Computed values

SevenNet-l3i5+D3(BJ) (machine-learned potential) run on As2S3 (space group C2) finished: atomic volume = 22.4 Å^3/atom [experiment: As2S3 (P21/c): volume 23.14 Å³/atom (diffraction)]
DFT-PBEsol run on V7TiO16 (space group P1, No. 1) finished: atomic volume = 10.0 Å^3/atom
SevenNet-l3i5 (machine-learned potential) run on PtGdSi (space group I41md, No. 109) finished: atomic volume = 20.7 Å^3/atom
DFT-r2SCAN run on Sn2AuPdNi8 (space group P-1, No. 2) finished: atomic volume = 12.9 Å^3/atom